{"compound": "ordered Sn0.5Ge0.5Te", "system": "free-standing 2D crystal", "method": "vdW-DF2", "theoretical band gap [eV]": 0.5}
{"compound": "Hf3Pt2Ni", "space_group": "P21/m", "method": "HSE06 hybrid DFT", "theoretical band gap [eV]": 0.0}
{"compound": "tetragonal Mn2HfP2", "space_group": "I4/mmm, no. 139", "method": "OFR2", "theoretical band gap [eV]": 0.0}
{"compound": "tetragonal Al2MgSe2S2", "space_group": "P-4, no. 81", "system": "(2,2) superlattice", "method": "HSE06 hybrid DFT", "theoretical band gap [eV]": 4.0}
{"compound": "orthorhombic ordered Hf0.5Ti0.5Cr2", "space_group": "Pmma, no. 51", "system": "(2,2) superlattice", "method": "HSE06 hybrid DFT", "theoretical band gap [eV]": 0.0}
{"compound": "monoclinic Nb2S3", "space_group": "P21/m, no. 11", "method": "TASK", "theoretical band gap [eV]": 0.0}
{"compound": "TaNbS4", "space_group": "P-3m1", "system": "4 + 4 superlattice", "method": "HISS", "theoretical band gap [eV]": 0.0}
{"compound": "full-Heusler GaFeCo2", "method": "HISS", "theoretical band gap [eV]": 0.0, "lab value": "band gap 0 eV (metallic, no gap)"}
{"compound": "orthorhombic PdNiCaGeSi", "space_group": "Pma2, no. 28", "system": "(2,2) superlattice", "method": "GGA-PBEsol", "theoretical band gap [eV]": 0.0}
{"compound": "Ba4Pt2AuZn", "space_group": "P-6m2", "method": "r2SCAN+SOC", "theoretical band gap [eV]": 0.0}
{"compound": "monoclinic ordered SnSe0.5S0.5", "space_group": "Pm, no. 6", "system": "(1,1) superlattice", "method": "vdW-DF2", "theoretical band gap [eV]": 0.5}
{"compound": "LaYTa2O8", "space_group": "Cm", "system": "1 + 1 superlattice", "method": "evGW0@r2SCAN", "theoretical band gap [eV]": 5.5}
{"compound": "rhombohedral CuGeAsS", "space_group": "R3m, no. 160", "method": "r2SCAN meta-GGA", "theoretical band gap [eV]": 0.0}
{"compound": "cubic CuBa2As", "space_group": "Fm-3m, no. 225", "method": "GGA-PBEsol", "theoretical band gap [eV]": 0.3}
{"compound": "NiAs-type SnIr", "method": "r2SCAN meta-GGA", "theoretical band gap [eV]": 0.0}
{"compound": "cubic TiY3O", "space_group": "Pm-3m, no. 221", "method": "DFT-LDA", "theoretical band gap [eV]": 0.0}
{"compound": "orthorhombic MnCaO2", "space_group": "Pmmn, no. 59", "system": "(2,2) superlattice", "method": "HSE06 hybrid DFT", "theoretical band gap [eV]": 3.1}
{"compound": "tetragonal Ni2FeTa", "space_group": "P4/mmm, no. 123", "method": "DFT-LDA", "theoretical band gap [eV]": 0.0}
{"compound": "orthorhombic HfSiC2", "space_group": "Pmc21, no. 26", "method": "GGA-PBEsol", "theoretical band gap [eV]": 0.0}
{"compound": "trigonal TiTa", "space_group": "P-3m1, no. 164", "system": "(4,4) superlattice", "method": "HSE06 hybrid DFT", "theoretical band gap [eV]": 0.0}
{"compound": "VZnAlGa", "space_group": "I-4m2", "system": "1 + 1 superlattice", "method": "vdW-DF", "theoretical band gap [eV]": 0.0}
{"compound": "tetragonal AuCdTi2", "space_group": "P4mm, no. 99", "system": "(1,1) superlattice", "method": "HSE06 hybrid DFT", "theoretical band gap [eV]": 0.0}
{"compound": "hexagonal WReTe4", "space_group": "P-6m2, no. 187", "system": "(1,1) superlattice", "method": "LDA (VWN)", "theoretical band gap [eV]": 0.0}
{"compound": "GaInSSe2", "system": "free-standing 2D crystal, bilayer, 180° twist, Se on top of Ga", "method": "HSE06+D3(BJ)", "remark": "doubtful: the run may have ended in a false, metastable or unconverged electronic or spin state", "theoretical band gap [eV]": 0.3}